Calculated properties

Crystal	Space group	Case	Functional	Remark	Result	experiment
wurtzite MgTe	-	-	PET-MAD-S 1.6 (machine-learned potential)	-	mean lattice thermal conductivity at 300 K 13.70 W/(m K); lattice thermal conductivity across the c axis at 300 K 12.80 W/(m K); lattice thermal conductivity along the c axis at 300 K 15.50 W/(m K); mean lattice thermal conductivity at 300 K with a single isotope of each element 14.28 W/(m K)	-
BeZnSn2As4	I-4	-	PBEsol	doubtful	mean lattice thermal conductivity at 300 K 15.67 W/(m K); lattice thermal conductivity across the c axis at 300 K 16.01 W/(m K); lattice thermal conductivity along the c axis at 300 K 15.00 W/(m K); mean lattice thermal conductivity at 300 K with a single isotope of each element 16.39 W/(m K)	-
greenockite (CdS)	-	-1% uniaxial deformation along [0001]	PET-OMat-S (machine-learned potential)	-	mean lattice thermal conductivity at 300 K 15.54 W/(m K); lattice thermal conductivity across the c axis at 300 K 15.11 W/(m K); lattice thermal conductivity along the c axis at 300 K 16.39 W/(m K); mean lattice thermal conductivity at 300 K with a single isotope of each element 16.28 W/(m K)	unstrained CdS (P63mc): thermal conductivity 0.2 W/(cm K) (300 K); unstrained CdS (greenockite, P63mc): thermal conductivity 14 W/(m K) (in the basal plane), thermal conductivity 16 W/(m K) (along c)
TiSiO4	I41/amd	-	r2SCAN	-	mean lattice thermal conductivity at 300 K 10.22 W/(m K); lattice thermal conductivity across the c axis at 300 K 10.73 W/(m K); lattice thermal conductivity along the c axis at 300 K 9.200 W/(m K); mean lattice thermal conductivity at 300 K with a single isotope of each element 10.29 W/(m K)	-
BeHg3Te4	P-43m	-	PET-MAD-S 1.6 (machine-learned potential)	-	mean lattice thermal conductivity at 300 K 1.394 W/(m K); mean lattice thermal conductivity at 300 K with a single isotope of each element 1.401 W/(m K)	-
Al2BAs3	P3m1	-1% uniaxial deformation along [0001]	PET-OMAD-S (machine-learned potential)	-	mean lattice thermal conductivity at 300 K 26.83 W/(m K); lattice thermal conductivity across the c axis at 300 K 29.22 W/(m K); lattice thermal conductivity along the c axis at 300 K 22.04 W/(m K); mean lattice thermal conductivity at 300 K with a single isotope of each element 26.98 W/(m K)	-
PtS2	Fd-3m	-	PET-OMAD-S+D3(BJ) (machine-learned potential)	-	mean lattice thermal conductivity at 300 K 44.46 W/(m K); mean lattice thermal conductivity at 300 K with a single isotope of each element 45.68 W/(m K)	PtS2 (P-3m1): thermal conductivity 85.6 W/(m K) (film, 4 nm, in the basal plane, 295 K, optothermal Raman)
GaAl2P2As	P3m1	+1% uniaxial deformation along [11-20]	PET-OMAD-S (machine-learned potential)	-	mean lattice thermal conductivity at 300 K 35.43 W/(m K); lattice thermal conductivity across the c axis at 300 K 39.51 W/(m K); lattice thermal conductivity along the c axis at 300 K 27.25 W/(m K); mean lattice thermal conductivity at 300 K with a single isotope of each element 35.88 W/(m K)	-
magnesite (MgCO3)	R-3c	biaxial ε_∥ = -0.75%, (0001) plane	PET-OMat-S (machine-learned potential)	-	mean lattice thermal conductivity at 300 K 15.64 W/(m K); lattice thermal conductivity across the c axis at 300 K 15.71 W/(m K); lattice thermal conductivity along the c axis at 300 K 15.52 W/(m K); mean lattice thermal conductivity at 300 K with a single isotope of each element 15.98 W/(m K)	MgCO3 (R-3c): thermal conductivity 7.95 W/(m K) (polycrystal, 99% dense, 308 K, measured on a machined disk); unstrained MgCO3 (magnesite, R-3c): thermal conductivity 5.83 W/(m K), thermal conductivity 5.83 W/(m K) (polycrystal, 298 K, average over crystal orientations)
GaBN2	Pmc21	-	PBEsol	-	mean lattice thermal conductivity at 300 K 74.56 W/(m K); mean lattice thermal conductivity at 300 K with a single isotope of each element 79.88 W/(m K)	-
ordered In0.4Al0.6Sb	R3m	-	PET-OMat-S (machine-learned potential)	-	mean lattice thermal conductivity at 300 K 11.04 W/(m K); lattice thermal conductivity across the c axis at 300 K 12.61 W/(m K); lattice thermal conductivity along the c axis at 300 K 7.895 W/(m K); mean lattice thermal conductivity at 300 K with a single isotope of each element 11.15 W/(m K)	-
Zr2Co2BiSb	P-4m2	superlattice period 1 + 1	PBEsol	-	mean lattice thermal conductivity at 300 K 15.69 W/(m K); lattice thermal conductivity across the c axis at 300 K 15.94 W/(m K); lattice thermal conductivity along the c axis at 300 K 15.21 W/(m K); mean lattice thermal conductivity at 300 K with a single isotope of each element 16.08 W/(m K)	-
CuInSnS4	I-4	-	PET-OMAD-S+D3(BJ) (machine-learned potential)	doubtful	mean lattice thermal conductivity at 300 K 3.697 W/(m K); lattice thermal conductivity across the c axis at 300 K 3.267 W/(m K); lattice thermal conductivity along the c axis at 300 K 4.557 W/(m K); mean lattice thermal conductivity at 300 K with a single isotope of each element 3.735 W/(m K)	-
3R-CuAlO2	-	biaxial ε_∥ = -3%, (11-20) plane	PET-MAD-S 1.6 (machine-learned potential)	-	mean lattice thermal conductivity at 300 K 68.15 W/(m K); lattice thermal conductivity across the c axis at 300 K 61.93 W/(m K); lattice thermal conductivity along the c axis at 300 K 80.58 W/(m K); mean lattice thermal conductivity at 300 K with a single isotope of each element 69.55 W/(m K)	unstrained CuAlO2 (delafossite, R-3m): thermal conductivity 3.5 W/(m K) (298 K), thermal conductivity 3.5 W/(m K) (298 K, bulk material)
GaAl3P2As2	Amm2	at a pressure of 6 GPa	PET-OMat-S (machine-learned potential)	-	mean lattice thermal conductivity at 300 K 34.32 W/(m K); mean lattice thermal conductivity at 300 K with a single isotope of each element 34.86 W/(m K)	-
PNO	P32	-	PET-OMAD-S (machine-learned potential)	-	mean lattice thermal conductivity at 300 K 13.72 W/(m K); lattice thermal conductivity across the c axis at 300 K 9.743 W/(m K); lattice thermal conductivity along the c axis at 300 K 21.68 W/(m K); mean lattice thermal conductivity at 300 K with a single isotope of each element 13.73 W/(m K)	-
Mg2SeS	P3m1	4 + 4 superlattice	PET-OMAD-S (machine-learned potential)	-	mean lattice thermal conductivity at 300 K 7.446 W/(m K); lattice thermal conductivity across the c axis at 300 K 9.496 W/(m K); lattice thermal conductivity along the c axis at 300 K 3.346 W/(m K); mean lattice thermal conductivity at 300 K with a single isotope of each element 7.746 W/(m K)	-
ordered Mg0.5Zn0.5O	P-6m2	+1.6% uniaxial deformation along [1-100]	r2SCAN	-	mean lattice thermal conductivity at 300 K 26.62 W/(m K); lattice thermal conductivity across the c axis at 300 K 23.33 W/(m K); lattice thermal conductivity along the c axis at 300 K 33.20 W/(m K); mean lattice thermal conductivity at 300 K with a single isotope of each element 27.63 W/(m K)	-
AlBN2	P-4m2	at 7.5 GPa	PET-OMat-S (machine-learned potential)	-	mean lattice thermal conductivity at 300 K 142.7 W/(m K); lattice thermal conductivity across the c axis at 300 K 162.8 W/(m K); lattice thermal conductivity along the c axis at 300 K 102.4 W/(m K); mean lattice thermal conductivity at 300 K with a single isotope of each element 146.8 W/(m K)	-
Mg3BeO4	P63mc	-	PET-OMAD-S (machine-learned potential)	-	mean lattice thermal conductivity at 300 K 26.82 W/(m K); lattice thermal conductivity across the c axis at 300 K 23.90 W/(m K); lattice thermal conductivity along the c axis at 300 K 32.66 W/(m K); mean lattice thermal conductivity at 300 K with a single isotope of each element 27.70 W/(m K)	-
Cu2HgPbS4	I-42m	-	PBEsol	doubtful; metallic, and in good metals electrons carry most of the heat; the lattice part leaves out scattering by electrons, so may be too high	mean lattice thermal conductivity at 300 K 2.497 W/(m K); lattice thermal conductivity across the c axis at 300 K 2.965 W/(m K); lattice thermal conductivity along the c axis at 300 K 1.562 W/(m K); mean lattice thermal conductivity at 300 K with a single isotope of each element 2.512 W/(m K)	-
ZrSnO4	I-4m2	-	PET-OMat-S+D3(BJ) (machine-learned potential)	-	mean lattice thermal conductivity at 300 K 14.71 W/(m K); lattice thermal conductivity across the c axis at 300 K 17.64 W/(m K); lattice thermal conductivity along the c axis at 300 K 8.861 W/(m K); mean lattice thermal conductivity at 300 K with a single isotope of each element 14.90 W/(m K)	-
CaAl2Si2-type BaCd2As2	P-3m1	at 1 GPa	PET-OMat-S (machine-learned potential)	-	mean lattice thermal conductivity at 300 K 2.683 W/(m K); lattice thermal conductivity across the c axis at 300 K 2.915 W/(m K); lattice thermal conductivity along the c axis at 300 K 2.219 W/(m K); mean lattice thermal conductivity at 300 K with a single isotope of each element 2.702 W/(m K)	BaCd2As2 (P-3m1) at ambient pressure: thermal conductivity 2.8 W/(m K) (polycrystal, 300 K, less the electrons' part), thermal conductivity 2.83 W/(m K) (polycrystal, 295 K, laser flash)
ordered In0.5Al0.5N	R-3m	at a pressure of 6 GPa	r2SCAN	doubtful	mean lattice thermal conductivity at 300 K 17.60 W/(m K); lattice thermal conductivity along the c axis at 300 K 18.17 W/(m K); mean lattice thermal conductivity at 300 K with a single isotope of each element 17.62 W/(m K)	-